Formula & Symmetry & Case & Theory & Remark & Result & experiment \\
\hline
MnCaSi(100) & P4/nmm & t_film = 9.7 Å & GGA-PBEsol & - & vacuum work function 3.40 eV & - \\
SnMg2S3 & P-3m1 & - & PBE0 & - & calculated width of the largest electronic gap close to EF 2.177 eV; calculated occupied-unoccupied gap 2.177 eV & - \\
delta-WN & P-6m2 & (11-20) surface, 4.3 Å film & GGA-PBE & - & vacuum work function 4.40 eV & WN (phase not stated): work function = 5 eV (capacitor top electrode material) \\
ordered YSc0.5Ga0.5AlN3 & C2 & - & GGA-PBEsol & - & E_form -1.27 eV per atom & - \\
spinel cadmium thioaluminate & Fd-3m & neutral V_{S}, calculated in a cell of 28 atoms & LDA & - & average displacement of first-nearest-neighbor atoms away from the defect site -0.216 angstrom; max. displacement of host atoms 1.150 angstrom & - \\
In4Te2SeS & Pm & - & PBE+D3(BJ) & - & E_form -0.38 eV per atom & - \\
ordered Hf0.5Ti0.5Te2 & P-3m1 & Ta_{Hf}, substitution level 1/4 & r²SCAN+rVV10 & - & density of electronic states g(E) within roughly 0.4 eV on either side of the Fermi level 0.369 states/eV per atom & - \\
ordered Mg0.25Cd0.25Zn0.5S(11-20) & R3m & t_film = 7.8 Å & GGA-PBEsol & - & average nearest-neighbor distance 2.317 angstrom; film thickness t from the outermost nuclear positions 6.639 angstrom; closest atom–atom distance 2.240 angstrom & - \\
GeCrTe3 & R-3 & - & LDA & - & volume 26.6 A^3/atom & volume = 27.36 Å³/atom (270 K, diffraction) \\
AlGaNP & P3m1 & O_{N}, substitution level 1/9 & GGA-PBE & doubtful & total spin magnetic moment of the cell 0.480 μ_B; max. atomic spin moment ms 0.016 μ_B & - \\
Ge2Si4C & Cm & - & r²SCAN & - & density of electronic states g(E) within roughly 0.4 eV on either side of the Fermi level 0.045 states/eV per atom & - \\
ordered Ba0.5Ca0.5WO4 & C2 & - & GGA-PBE & - & calculated width of the largest electronic gap close to EF 4.182 eV; calculated occupied-unoccupied gap 4.182 eV & - \\
WTaS4 & Cm & sheet, thickness 1 layer & GGA-PBE & - & EA 5.59 eV & - \\
M'-dysprosium tantalate & - & - & MACE-MPA-0 (machine-learned potential) & not the ground state & bulk modulus 139 GPa & - \\
gamma-indium monoselenide & - & - & SevenNet-l3i5 (machine-learned potential) & doubtful: it includes the strain energy of another functional's geometry & E_form -0.51 eV per atom & formation enthalpy = -118 kJ/mol (at 298 K) \\
Ba2CaB2O6 & C2/m & (100) surface, 12.6 Å film & GGA-PBEsol & - & VBM depth below vacuum 4.04 eV & - \\
PdTiSi2 & Pmn2_1 & - & PET-OMAD-S (machine-learned potential) & - & volume 14.1 A^3/atom & - \\
MnP2SnS6 & - & sheet & r²SCAN & - & VBM depth below vacuum 5.49 eV & - \\
AgBiOCl2 & Cmcm & sheet, 1 layer & r²SCAN+D3(BJ) & doubtful & directionally averaged hole effective mass (harmonic mean) 2.256 m0 & - \\
ZrAl(11-20) & P-6m2 & t_film = 7.7 Å & optB86b-vdW & - & calculated band gap Eg 0.00 eV & bulk ZrAl (Cmcm): band gap = 0 eV (metallic, no gap) \\
fluorite-type PtAl2 & Fm-3m & (111) surface, 3.4 Å film & revPBE & - & vacuum work function 3.92 eV & - \\
NbSi3C4 & P3m1 & Ga substituting for Si (site 2 of 3), 1 in 12 & GGA-PBE & doubtful: the average over energy may be far from the value at the Fermi level itself, and can even change the other way & density of electronic states g(E) within roughly 0.4 eV on either side of the Fermi level 0.239 states/eV per atom & - \\
NbS2 & - & sheet & GGA-PBE & - & cell length a 3.346 angstrom; height difference Δz between the highest and lowest atoms 3.125 angstrom & - \\
AlGaSe3 & Cc & - & GGA-PBE & - & elastic Debye temperature θD 237.6 K & - \\